Calculated properties

SnGeSi2O8 in No. 1, B_Si center (site 2 of 2), 1/4 substitution; r2SCAN meta-GGA (remark: doubtful); ΔE_sub 4.1 eV
L12 FeNi3 in Pm-3m; GGA-PBEsol; DOS near EF (about ±0.2 eV) 0.757 states/eV per atom; electron spin polarization in an energy window around EF -58.88 %; maximum spin magnetic moment on a single atom 2.828 μ_B; vs observed: ordered moment = 2.97 μB (Cu3Au type, for Fe, ordered, neutron diffraction)
tungsten mononitride in No. 194, Ta_W center (site 2 of 2), 1/16 substitution; GGA-PBEsol; DOS near EF (about ±0.4 eV) 0.336 states/eV per atom
Ni3Al4 in C2/m; GGA-PBEsol; volume per atom 14 Å³ per atom
copper germanium selenide in No. 9, (0 1 0) slab, t_film = 11.9 Å; GGA-PBE (remark: doubtful: the gap is so narrow that the bands may be crossed or inverted); calculated minimum direct band gap 0.091 eV; vs observed: bulk Cu2GeSe3 (Cc): band gap = 0.81 eV (300 K, optical absorption edge)
alpha-germanium telluride, (11-20) slab, t_film = 16.9 Å; GGA-PBE; mean nearest-neighbour (NN) spacing 2.802 angstrom; height difference between the highest and lowest nuclei in the film 15.03 angstrom; shortest interatomic contact 2.774 angstrom
Al3FeCo2Ni2 in No. 107; SevenNet-l3i5 (machine-learned potential); volume per atom 12 Å³ per atom
ordered In0.2Al0.8Sb in No. 8, V_Al^× center (site 1 of 4), 30-atom host supercell, chemical potentials taken from the elemental phases; GGA-PBEsol; ΔEf 2.3 eV
Mg2Zn2Sn3GeO12 in No. 146; GGA-PBE; energy of mixing ΔE_mix (reference states: MgZnSn2O6 and MgZnGe2O6, both in space group R3) 14.52 meV atom⁻¹
ordered Mg0.5Zn0.5Se in No. 160; PBE+D3; conduction-band effective mass 0.13 mₑ
AuCu2Al in Pmmm, (110) surface, 8.8 Å film; revPBE (remark: doubtful: it includes the strain energy of another functional's geometry); surface formation energy 0.7 J/m2
TiTa2NbC4 in No. 160, Hf_Ti center, 1/4 substitution; PET-MAD-S 1.6 (machine-learned potential); ΔE_sub -0.1 eV
PbCd2SeTe2 in No. 8, V_Te^× center (site 4 of 4), 36-atom host supercell, chemical potentials taken from the elemental phases; SCAN (remark: doubtful: it includes the strain energy of another functional's geometry); ΔEf 2.3 eV
AuCuSn2 in Pnnm, (001) surface, 8.8 Å film; GGA-PBE; mean nearest-neighbour (NN) spacing 2.712 angstrom; height difference between the highest and lowest nuclei in the film 6.654 angstrom; shortest interatomic contact 2.672 angstrom
ordered Ga0.8Al0.2As in No. 8, (11-20) slab, t_film = 4.0 Å; HSE06@PBE; ionization energy 5.7 eV
tetragonal WSi2 in I4/mmm, (100) surface, 4.8 Å film; WC; E_vac − EF 5.0 eV; vs observed: WSi2 (I4/mmm): work function = 4.7 eV (300 K)